Calculated properties

Compound	Symmetry	Case	Method	Remark	Result	measured
tetragonal LaHg3Al	I4mm, tetragonal	-	DFT-PBEsol	-	density of states within about 0.2 eV of the Fermi energy 0.423 states/eV per atom; VRH shear modulus G 26.33 GPa; Hill-averaged Young's modulus 70.79 GPa; elastic stiffness coefficient c11 103.9 GPa; elastic stiffness coefficient c12 51.23 GPa; elastic stiffness coefficient c13 67.15 GPa	-
tetragonal SnGe2SiO8	P-4, tetragonal	-	DFT-PBEsol	-	elastic stiffness coefficient c33 54.50 GPa; elastic stiffness coefficient c44 9.84 GPa; VRH Poisson's ratio 0.256; polycrystalline longitudinal sound velocity 3.464 km s⁻¹; transverse sound velocity v_t of the polycrystalline aggregate 1.985 km s⁻¹; Θ_D (elastic) 255.8 K	-
Mg5CdPt4Au2	I4/mmm	-	DFT (r2SCAN)	-	density 11.88 g cm⁻³; average nearest-neighbor distance 2.749 Å; lattice constant a 4.292 Å; unit-cell edge length c 21.36 Å; average distance between Mg and its 12 nearest neighbours 2.868 Å; average distance between Cd and its 12 nearest neighbours 2.886 Å	-
orthorhombic AlGa2N3	Imm2, orthorhombic	-	DFT (r2SCAN)	-	density 5.207 g cm⁻³; average nearest-neighbor distance 1.907 Å; lattice constant a 3.154 Å; lattice parameter b 9.462 Å; unit-cell edge length c 4.455 Å; average distance from the Ga site to its 4 nearest neighbors 1.952 Å	-
cubic Ba2ScAsO6	Fm-3m, cubic	-	MS2	-	m_e* 0.58 mₑ	-
trigonal NiCu2	P-3m1, trigonal	-	SCAN	-	computed VBM–CBM gap 0.0 eV	-
tetragonal SrPd2GeP	I4mm, tetragonal	-	DFT-PBEsol	-	lowest zone-center optical phonon frequency (negative if imaginary) 66.66 cm^-1	-
InB2AsSb2	P3m1	-	r2SCAN+SOC	-	average volume per atom 22 A^3/atom	-
tetragonal LaAuZnGa2	I-4m2, tetragonal	on the lattice of LaCuZnGa2	MACE-MPA-0 (machine-learned potential)	-	lowest zone-center optical phonon frequency (negative if imaginary) 16.67 cm^-1	-
trigonal KBiS2 (potassium bismuth disulfide)	P-3m1, trigonal	-	DFT (r2SCAN)	-	average volume per atom 28 A^3/atom	KBiS2 (R-3m): volume 27.18 Å³/atom (293 K, diffraction)
omega-phase titanium	-	-1.5% uniaxial strain along [0001]	hybrid DFT (HSE06)	without LO-TO splitting	highest Γ-point phonon frequency 256 cm^-1	-
orthorhombic Mg3La2Ag	Pmm2, orthorhombic	-	HSE03	-	average volume per atom 27 A^3/atom	-
monoclinic Hf2Ti4CN3	C2, monoclinic	-	DFT-PBEsol	-	density of states within about 0.4 eV of the Fermi energy 0.381 states/eV per atom; VRH shear modulus G 143.3 GPa; Hill-averaged Young's modulus 348.8 GPa; highest phonon frequency at q = 0 for the cell used in the calculation 673.4 cm^-1; energy of mixing ΔE_mix (reference states: HfTi2N2 and HfTi2C2, both in space group Immm) -19.68 meV per atom; VRH Poisson's ratio 0.217	-
LuNbSe4	P2/c	-	hybrid DFT (HSE06)	-	computed VBM–CBM gap 0.8 eV	-
trigonal RbNaCdF6	P312, trigonal	-	DFT-PBEsol	-	elastic stiffness coefficient c44 10.33 GPa; VRH Poisson's ratio 0.336; polycrystalline longitudinal sound velocity 3.006 km s⁻¹; transverse sound velocity v_t of the polycrystalline aggregate 1.494 km s⁻¹; Θ_D (elastic) 187.0 K	-
tetragonal AgCu2AuSn2	I4mm, tetragonal	+1.8% shear strain between [110] and [001]	DFT (r2SCAN)	-	density of states within about 0.2 eV of the Fermi energy 0.296 states/eV per atom; energy relative to the unstrained structure 0.376 meV per atom; shear stress 0.358 GPa	-